{"formula": "trigonal Sn3Si3C4Ge2", "sg": "P3m1, no. 156", "xc": "vdW-DF-cx", "remark": "doubtful: it includes the strain energy of another functional's geometry", "ΔHf [eV/atom]": 0.5}
{"formula": "RuIrCo2", "sg": "C2/m", "case": "-0.8% uniaxial strain along [010]", "xc": "DFT-PBE", "average volume per atom [Å^3/atom]": 13}
{"formula": "hexagonal gallium mononitride", "xc": "PET-OMat-S (machine-learned potential)", "C44 [GPa]": 103.1, "polycrystalline Poisson's ratio ν (Hill average)": 0.221, "theoretical Vickers hardness (Hv, empirical model) [GPa]": 17.70, "speed of sound (longitudinal, polycrystalline) [km s⁻¹]": 7.444, "aggregate shear-wave velocity VS [km s⁻¹]": 4.453, "elastic Debye temperature θD [K]": 645.2, "lab value": "C44 105 GPa (298 K), Poisson's ratio 0.255 (isotropic average of measured elastic constants), Knoop hardness 10.8 GPa (wurtzite, 300 K), longitudinal speed of sound 7.799 km/s (single crystal, average of measured single-crystal elastic constants), transverse speed of sound 4.44 km/s (from the single-crystal elastic constants), Debye temperature 600 K (298 K)"}
{"formula": "cubic NiHgF3", "sg": "Pm-3m, no. 221", "case": "AFM stacking of FM (001) layers", "xc": "BLYP+U", "remark": "doubtful: it includes the strain energy of another functional's geometry", "total energy relative to the FM-initialised calculation [meV per Ni atom]": 9.18}
{"formula": "monoclinic RuNiSi2", "sg": "P21, no. 4", "case": "-3% axial strain along [001] at fixed cross-section", "xc": "DFT-PBEsol", "remark": "without LO-TO splitting", "highest-frequency Γ mode without LO–TO splitting [cm-1]": 461}
{"formula": "Sr2CrN3", "sg": "P-1", "xc": "MS2", "remark": "doubtful", "directional harmonic mean hole mass ⟨1/mh*⟩⁻¹ [mₑ]": 2.582}
{"formula": "cubic elemental manganese", "sg": "Fm-3m, no. 225", "xc": "PET-OMat-S (machine-learned potential)", "incompressibility [GPa]": 75, "lab value": "Mn (I-43m): bulk modulus 119 GPa (298 K)"}
{"formula": "wurtzite InAs", "sg": "P63mc", "case": "-3% biaxial strain in the (0001) plane, other dimensions held", "xc": "GFN1-xTB (tight binding)", "total energy per atom referenced to zero strain [meV per atom]": 19.79, "average of the two in-plane principal stresses (tension taken as positive) [GPa]": -4.016}
{"formula": "TaNbSe2Te2", "sg": "P-6m2", "xc": "PBE+D3(BJ)", "ΔHf [eV/atom]": -0.6}
{"formula": "trigonal CuZn3O4", "sg": "P3m1, no. 156", "case": "same cell size and shape as CdZn3O4", "xc": "DFT (LDA)", "average DOS within approximately ±0.2 eV of the Fermi level [states/eV per atom]": 0.468, "highest spin moment of any atom [μB]": 0.001}
{"formula": "MoSnS2Te2", "case": "two-dimensional crystal, same cell size and shape as MoReS2Te2", "xc": "DFT-PBEsol", "⟨dNN⟩ [angstrom]": 2.558, "distance between the outermost atomic planes [angstrom]": 4.673, "mean distance d_avg of the 3 nearest atoms from the Sn site [angstrom]": 2.460}
{"formula": "tetragonal Ag2VSiO5", "sg": "P4/nmm, no. 129", "xc": "PBE+U", "ΔHf [eV/atom]": -2.0}
{"formula": "orthorhombic ordered W0.5Mo0.5S2", "sg": "Pmma, no. 51", "xc": "optB88-vdW", "electron effective mass [mₑ]": 0.60}
{"formula": "HfWO4", "sg": "Pc", "case": "+3% uniaxial strain along [001]", "xc": "DFT-PBE", "average volume per atom [Å^3/atom]": 11}
{"formula": "CuPt-ordered Ga2PAs", "sg": "R3m", "xc": "PBE+D3(BJ)", "remark": "without LO-TO splitting", "highest-frequency Γ mode without LO–TO splitting [cm-1]": 356}
{"formula": "NbWTe4", "sg": "P-6m2", "xc": "rev-vdW-DF2", "average volume per atom [Å^3/atom]": 26}